## H1 N1 Ti1 (F-43m, #216), under +3% shear between [001] and [110]
DFT-LDA results
total energy per atom referenced to zero strain: -1.065 meV atom⁻¹
shearing stress (τ): 0.662 GPa

## As1 Bi1 P2 Sc4 (P2/m, #10)
DFT (PBEsol) results
DOS within ~0.4 eV of E_F: 0.240 states/eV per atom
G_H: 48.92 GPa
Young's modulus (Voigt–Reuss–Hill average): 124.2 GPa
maximum phonon frequency at Γ (simulation cell): 331.8 cm^-1
ν_VRH: 0.269
polycrystalline longitudinal sound velocity: 5.378 km s⁻¹

## La2InSbTe6 (Cm)
HSE06+D3(BJ) results
calculated smallest direct gap: 1.219 eV
hole effective mass m_h* harmonically averaged over directions: 0.473 m_e

## ordered In0.75Al0.25As (Amm2, #38), at the lattice parameters of In3AlP4
HSE06 hybrid DFT results
calculated smallest direct gap: 1.507 eV

## Ge4 Pb3 S3 Se4 (R3m, #160)
BEEF-vdW results
volume per atom: 26.3 Å^3/atom

## L12 PtPd3
DFT-LDA results
remark: doubtful
average Fermi velocity: 2.556 10⁵ m/s

## As2 In4 N1 Sb1 (P3m1, #156)
r2SCAN meta-GGA results
unit-cell parameter a: 4.187 angstrom
unit cell dimension c: 13.99 angstrom
density ρ: 5.826 g/cm^3
nearest-neighbor distance averaged over all atoms: 2.496 angstrom

## ordered K2Se0.5Te0.5 (P4/mmm, #123)
r2SCAN meta-GGA results
unit-cell parameter a: 5.602 angstrom
unit cell dimension c: 7.964 angstrom
density ρ: 2.412 g/cm^3
nearest-neighbor distance averaged over all atoms: 3.400 angstrom

## F1 O1 P1 (Pna21, #33)
revPBE0 results
calculated smallest direct gap: 5.674 eV

## Ge1 Pb1 (P3m1, #156)
MACE-MPA-0 (machine-learned potential) results
frequency of the lowest Γ-point optical mode (negative values denote imaginary frequencies): 19.21 cm^-1

## Ge1 N4 Sc2 Zn1 (I-4, #82)
DFT (PBEsol) results
bulk modulus: 159 GPa

## Ga2 O3 (R3m, #160)
DFT (PBEsol) results
bulk modulus: 201 GPa
measured: Ga2 O3 (β, C2/m): bulk modulus = 185 GPa (Voigt average from measured single-crystal stiffnesses)

## ordered Ir3Si0.5Ge0.5 (I-42m, #121), uniaxially strained by +2.25% along [001]
r2SCAN meta-GGA results
average transverse strain: -0.693 %

## Ag3 Bi1 O6 Tl2 (C2/m, #12), under biaxial strain of +1.6% in the (100) plane, other dimensions fixed
DFT (PBEsol) results
remark: without LO-TO splitting
highest-frequency Γ mode without LO–TO splitting: 497 cm^-1

## Ag1 Nb1 Zr2 (P4/mmm, #123)
DFT (PBEsol) results
bulk resistivity at room temperature: 39.3 uOhm cm

## Ca1 Mn2 N1 P1 (Cmcm, #63)
DFT (PBEsol) results
DOS within ~0.4 eV of E_F: 0.690 states/eV per atom
DOS spin polarization near E_F: -16.72 %
G_H: 86.99 GPa
Young's modulus (Voigt–Reuss–Hill average): 223.5 GPa
max. atomic spin moment m_s: 0.863 Bohr magnetons
ν_VRH: 0.285

## MoSi (Pm-3m)
DFT (PBEsol) results
volume per atom: 13.8 Å^3/atom

## Hf2 Mo2 V1 (R-3m, #166), uniaxially strained by +2.4% along [11-20]
HSE06 hybrid DFT results
DOS within ~0.2 eV of E_F: 0.723 states/eV per atom
total energy per atom referenced to zero strain: 3.124 meV atom⁻¹
uniaxial stress σ (positive in tension): 2.269 GPa

## Ag2 Cd2 K2 S3 Se1 (P1, #1)
r2SCAN meta-GGA results
m_e*: 0.42 m_e

## Au4 Ca1 Pd2 (I4/mmm, #139)
r2SCAN-L results
calculated electronic band gap: 0.00 eV

## As2 Ca1 Mn1 Rh1 (F222, #22)
DFT (PBEsol) results
remark: doubtful: it relaxed to a cell whose proportions differ from the given one's by over 8%
volume per atom: 17.0 Å^3/atom

## Ag4 Nb1 (I4/m, #87)
LAK results
DOS within ~0.2 eV of E_F: 0.908 states/eV per atom

## Hf1 O3 Pb1 (R3c, #161)
TASK results
calculated electronic band gap: 4.47 eV
measured: Hf1 O3 Pb1 (perovskite, Pbam): band gap = 3.4 eV (optical measurement)

## C2 Ge6 Pb1 Si7 (Imm2, #44)
TPSS results
remark: doubtful: it includes the strain energy of another functional's geometry
formation enthalpy: 0.40 eV per atom